DFT results

compound & symmetry & functional & computed band gap E$_{g}$ [eV] & lab value \\
\hline
half-Heusler TaIrGe & - & RS-DDH & 1.27 & band gap 1.64 eV (cubic half-Heusler (LiAlSi-type), ceramic, 300 K, UV-vis diffuse reflectance) \\
hexagonal MgIn$_{2}$P$_{2}$ & P6$_{3}$/mmc, #194 & HSE06 & 0.00 & - \\